With HISS+SOC, we obtain for the (010) face of strontium copper hafnium selenide Sr₂Cu₂HfSe₅ (C2/m) (film thickness 8.0 Å) a computed band gap of 2.53 eV.

With DFT (PBEsol), we obtain for the yttrium ruthenium indium germanide Y₃RuIn₃Ge₂ (P-62m) a computed band gap of 0.00 eV.

Calculations on the strontium copper oxide Sr₂Cu₂O₃ (C2/m) with optB88-vdW yield a computed band gap of 1.80 eV.

Calculations on Co4Ni2Zn2C (P4/mmm) with r2SCAN meta-GGA yield a computed band gap of 0.00 eV.

With DFT (PBEsol), we obtain for the (110) face of La-Ag-Cu compound La₄Ag₃Cu (P4/mmm) (film thickness 10.5 Å) a computed band gap of 0.00 eV.

With HSE12s, we obtain for the (100) face of gallium-III (film thickness 11.2 Å) a computed band gap of 0.00 eV. In the lab, bulk Ga (Cmce) shows a band gap of 0 eV (a metal, no gap).

Calculations on the (010) face of ordered Mg₀.₅Zn₀.₅S₀.₇₅Te₀.₂₅ (Cm) (film thickness 8.0 Å) with DFT (PBEsol) yield a computed band gap of 2.58 eV.

Calculations on the (110) face of W-Mn-Al compound WMn₂Al (Fm-3m) (film thickness 6.2 Å) with DFT-LDA yield a computed band gap of 0.00 eV.

Calculations on an isolated sheet of magnesium manganese oxide MgMn₂O₈ (P-3m1) (1L nanosheet) with HSE06+D3 yield a computed band gap of 3.16 eV.

Calculations on the (001) face of Y-Cu compound YCu₄ (I4/mmm) (film thickness 8.9 Å) with r2SCAN meta-GGA yield a computed band gap of 0.00 eV.

Calculations on the Hf-Ni-Cu compound Hf₄Ni₃Cu (Pm) with DFT (PBEsol) yield a computed band gap of 0.00 eV.

With HSE06 hybrid DFT, we obtain for a (100)-oriented film of Sc-Hf-Sn compound ScHfSn (~8 Å thick ({110} of the parent tetragonal lattice), outermost Sc replaced by Lu) a computed band gap of 0.00 eV.

Calculations on the (100) face of Ti-Cr-Ga compound Ti₄CrGa₃ (I4/mmm) (film thickness 6.4 Å) with HSE06 hybrid DFT yield a computed band gap of 0.00 eV.

Calculations on the (110) face of V-Cr-Mn compound VCr₂Mn (F-43m) (film thickness 6.0 Å) with rMS-RPBEl (remark: doubtful) yield a computed band gap of 0.00 eV.

With vdW-DF3-opt1, we obtain for Nb2IrPdSi2 (Pmc21) a computed band gap of 0.00 eV.

With HSE06 hybrid DFT, we obtain for the hafnium rhodium germanide HfRh₃Ge₂ (P6₃/mmc) a computed band gap of 0.00 eV.

With DFT-LDA, we obtain for the (10-11) face of α-boron (R-3m) (film thickness 4.0 Å) a computed band gap of 0.18 eV. Measurements on bulk B (phase not stated) find a band gap of 1.55 eV (298 K).

With HSE06 hybrid DFT, we obtain for the hafnium platinum aluminum antimonide Hf₂Pt₂AlSb (I-42d) a computed band gap of 1.36 eV.

Calculations on a (0001)-oriented film of Fe-Co compound FeCo₄ (t_film ≈ 8 Å, surface ∥ parent {111}_cubic, outermost Co → Mn) with DFT (PBEsol) yield a computed band gap of 0.00 eV.

Calculations on In4N2PAs (P1) with DFT (PBEsol) yield a computed band gap of 0.00 eV.

With TM, we obtain for the (100) surface of MgSc2Pt2 (P4/mbm) (7.5 Å film) a computed band gap of 0.00 eV.

Calculations on the (100) face of La-Ag-Zn compound LaAg₅Zn₇ (C2) (film thickness 4.6 Å) with r2SCAN meta-GGA yield a computed band gap of 0.00 eV.

With DD-r2SCANH+SOC, we obtain for CoCs₂SeSF (P3m1) a computed band gap of 2.08 eV.

Calculations on the (100) face of ordered Sc₀.₂In₀.₆Ga₀.₂N (Imm2) (film thickness 6.9 Å) with r2SCAN meta-GGA (remark: doubtful: the cells may differ in a second way, such as a distortion that only some of them made, so their differences needn't come from the stated change) yield a computed band gap of 0.78 eV.